Computed values

Task: estimate the DFT (PBEsol) result for Ba$_{4}$MgSe$_{5}$ (R$\bar{3}$m).
Answer: electron band mass 0.41 m_0

Task: estimate the r2SCAN-L result for CaCu (Cmcm).
Answer: volume per atom 24 Å³ per atom

Task: estimate the HSE06 hybrid DFT result for Ag4CuAu3As4 (I-42m).
Answer: volume per atom 19 Å³ per atom

Q: What does PET-OMat-S (machine-learned potential) give for WN (Cm)?
A: The volume per atom is 11 Å³ per atom.
In experiments on WN (P-6m2), the volume is 10.23 Å³/atom (diffraction).

Q: What does HSE06 hybrid DFT give for Sr$_{2}$LiO$_{2}$Br (R$\bar{3}$m)?
A: The calculated energy band gap is 4.4 eV.

Q: What does DFT (PBEsol) give for Cd2SnO4 (C2/m) (remark: without LO-TO splitting)?
A: The ω$_{max}$(Γ) is 625 cm-1.

Q: What does DFT (PBEsol) give for Ba2CaAu (Amm2)?
A: The bulk modulus K is 17 GPa.

Task: estimate the r2SCAN meta-GGA result for Nb$_{4}$Rh$_{4}$Ga$_{2}$BiSb (I$\bar{4}$) (remark: without LO-TO splitting).
Answer: ω$_{max}$(Γ) 247 cm-1

Task: estimate the DFT-LDA result for YNiGe (P4/nmm).
Answer: D(E) averaged from about 0.2 eV below to about 0.2 eV above E$_{F}$ 0.912 states/eV per atom

Task: estimate the PET-OMAD-S (machine-learned potential) result for VMo$_{2}$ (I4/mmm) (remark: without LO-TO splitting).
Answer: ω$_{max}$(Γ) 287 cm-1

Q: What does PBEsol+D3(BJ) give for MgZn$_{5}$S$_{4}$Se$_{2}$ (P3m1)?
A: The calculated energy band gap is 1.9 eV.

Q: What does optB88-vdW give for Sn$_{3}$Se$_{4}$Te$_{2}$ (P3m1)?
A: The volume per atom is 29 Å³ per atom.